{"compound": "β-hafnium molybdate", "method": "PET-MAD-S 1.6 (machine-learned potential)", "lowest optical phonon frequency at Γ (imaginary shown as negative) [1/cm]": 67.54}
{"compound": "monoclinic Be1 Cd3 S1 Te3", "space_group": "Cm, #8", "method": "r²SCAN", "remark": "without LO-TO splitting", "highest-frequency Γ mode without LO–TO splitting [1/cm]": 498}
{"compound": "rock-salt titanium carbide", "system": "[001] axis strained uniaxially by -1.5%", "measured": "unstrained TiC (Fm-3m): volume = 10.13 Å³/atom (diffraction)", "method": "GFN1-xTB (tight binding)", "mean atomic volume [Å³ per atom]": 9.7}
{"compound": "rhombohedral C1 Ge3 Si3 Sn1", "space_group": "R3m, #160", "method": "r²SCAN", "remark": "without LO-TO splitting", "highest-frequency Γ mode without LO–TO splitting [1/cm]": 729}
{"compound": "rhombohedral Lu1 Na1 O2", "space_group": "R3m, #160", "system": "in the unit cell of NaScO2", "method": "HSE", "nearest-neighbor distance averaged over all atoms [Å]": 2.230, "average of the 6 shortest interatomic distances from the Lu site [Å]": 2.186}
{"compound": "trigonal K4 O6 S1 Se1", "space_group": "P3m1, #156", "system": "biaxially strained by -2% in the (0001) plane", "method": "GGA-PBEsol", "remark": "without LO-TO splitting", "highest-frequency Γ mode without LO–TO splitting [1/cm]": 948}
{"compound": "1T-niobium ditelluride", "space_group": "P-3m1, #164", "measured": "NbTe2 (C2/m): volume = 26.20 Å³/atom (diffraction)", "method": "LDA", "mean atomic volume [Å³ per atom]": 24.9}
{"compound": "tetragonal Pt1 Ru1", "space_group": "P4/nmm, #129", "method": "r²SCAN", "cell length a [Å]": 2.711, "lattice parameter c [Å]": 7.830, "D_calc [g/cm3]": 17.08, "nearest-neighbor distance averaged over all atoms [Å]": 2.651}
{"compound": "cubic Al1 Co4 Nb1", "space_group": "F-43m, #216", "method": "PET-OMat-S (machine-learned potential)", "longitudinal wave speed c_L in a polycrystal [km s⁻¹]": 6.090, "v_t (polycrystal) [km s⁻¹]": 2.966, "Debye temperature derived from elastic moduli [K]": 431.2}
{"compound": "orthorhombic Ba1 F6 Pb2", "space_group": "Immm, #71", "system": "10 GPa", "method": "HSE06+BSE", "binding energy of the first direct exciton [eV]": 0.996, "energy of the first bright exciton [eV]": 5.228, "index of refraction n at a wavelength of 589 nm accounting for electron-hole attraction": 1.915}
{"compound": "tetragonal B1 In1 Ti2 Zr1", "space_group": "P4/mmm, #123", "method": "r²SCAN", "density of electronic states g(E) within roughly 0.2 eV on either side of the Fermi level [states/eV per atom]": 0.659, "intraband plasma frequency ω_p (isotropic average) [eV]": 3.157, "ab-plane unscreened plasma frequency [eV]": 3.091, "unscreened plasma frequency along c [eV]": 3.285, "ρ_0λ averaged over transport directions [10⁻¹⁶ Ω m²]": 15.76, "ρλ perpendicular to the c-axis [10⁻¹⁶ Ω m²]": 15.87}
{"compound": "SbN2F5", "space_group": "Immm", "method": "TASK", "remark": "doubtful", "reciprocal of the direction-averaged inverse hole effective mass [m_e]": 6.146}